Ti2HfC3 (#164) by r2SCAN -> calculated band gap 0.00 eV
Ca4AsBr5 (#12) by diffusion Monte Carlo on cohesion (with LDA's fixed nodes, against r²SCAN) -> correction by diffusion Monte Carlo to the cohesive energy -0.02 eV per atom
Ni2SiO4 (Fd-3m), (100) surface by r²SCAN+U (remark: may be polar) -> surface energy 2.41 J/m²
ordered Mg0.25Hg0.25Zn0.5Se (#121) by derived from G₀W₀@HSE06 -> widening of HSE06's gap by G0W0 0.50 eV
CdIn4Sb4S (Cm) by G₀W₀@r²SCAN (with r²SCAN's spin-orbit coupling added) -> calculated least direct gap by G0W0 with spin-orbit coupling 0.18 eV, calculated excess of the least direct gap over the band gap by G0W0 with spin-orbit coupling 0.00 eV
monoclinic Ga2S3 (Cc), (010) surface by r2SCAN -> surface energy 0.44 J/m²
Ba5B3O9Br (#20), gap: HSE06, wavelength: 589, thickness: 500 by r²SCAN with independent particles and HSE06's gap, at 589 nm -> refractive index at 589 nm, if that lies below the direct gap 1.78, birefringence at 589 nm, if that lies below the direct gap 0.007
YTlS2 (#166) by an optimally tuned hybrid (PBE-based, with a spin-orbit correction) -> calculated excess of the least direct gap over the band gap, by the optimally tuned hybrid 1.20 eV
SnSc3B (#221) by r²SCAN+rVV10 -> bulk modulus 90 GPa
In7K2(0001) slab (#164) by r2SCAN -> work function 2.59 eV
Sn3Zr5B(10-10) slab (#193) by r²SCAN+rVV10 -> surface energy 1.63 J/m²
iron diboride (FeB2) (#62) by HSE06 -> calculated least direct gap 1.41 eV
MnAs2O4 (#135) by derived from the RPA on the spins' coupling (on r²SCAN+U's orbitals) -> absolute difference in energy between parallel spins and the best other order by the RPA 50 meV per magnetic atom
Be15Cu2Zr2 (#166) by r2SCAN -> volume 9.8 Å³ per atom
Mn2Zn5 (C2/c) by r2SCAN -> net magnetic moment 0.00 μB per atom
CoFe4Si (#123) by r2SCAN -> largest atomic moment 2.94 μB, magnetisation 0.00 T, size of the spin polarisation at Fermi level 0.00 %, lead of parallel spins over the best other order -14 meV per magnetic atom
ULaN2 (#166) by r2SCAN -> net magnetic moment 0.00 μB per atom
Fe7Si2 (#164), u: 6.2, double counting: fixed, bands: pbesol, kelvin: 600 by PBEsol+DMFT at 600 K with U = 6.2 eV and a fixed double counting -> magnetic ions' share of the states at the poorer edge of the gap by DMFT, taken as 0 if there is no gap or a wide band sets it 0.00 %
MgSO4·H2O (C2/c) by r²SCAN+rVV10 -> volume 9.7 Å³ per atom [measured: volume 9.84 Å³/atom (113 K, diffraction)]
NbGa4O8 (#12) by HSE06 -> calculated band gap 1.47 eV
Al2Nb3 (#127) by r2SCAN -> net magnetic moment 0.00 μB per atom
MoCaO3 (#62) by r²SCAN+U -> largest atomic moment 1.05 μB, lead of parallel spins over the best other order -39 meV per magnetic atom
BeZnGe2N4 (#82) by HSE06 -> calculated least direct gap 3.83 eV, calculated band gap with spin-orbit coupling 3.82 eV
V2Si4O11 (P-1) by HSE06 -> largest atomic moment 1.46 μB, magnetisation 0.23 T
Cd3Li2O4 (#166) by derived from DFT (r²SCAN) -> band gap of the r2SCAN run from which G0W0 starts 1.11 eV
scheelite-type CaMoO4 (I41/a), no spin by r2SCAN -> density 4.27 g/cm³, cohesive energy 5.93 eV/atom [measured: CaMoO4 (powellite, I41/a): density 4.23 g/cm³ (specific gravity of mineral)]
InCuZr (#216) by r2SCAN -> bulk modulus 110 GPa
Ni5GeO10B2 (#62) by r²SCAN+U -> formation energy -1.80 eV per atom
SiAsS (#2) by vdW-DF3-opt2 -> net magnetic moment 0.00 μB per atom
Bi3Se2S2 (#12) by r²SCAN+rVV10 -> net magnetic moment 0.00 μB per atom
Sc4MgGa3 (R-3m) by r2SCAN -> net magnetic moment 0.00 μB per atom
ScRhGe (P-62m) by r²SCAN+rVV10 -> calculated band gap 0.00 eV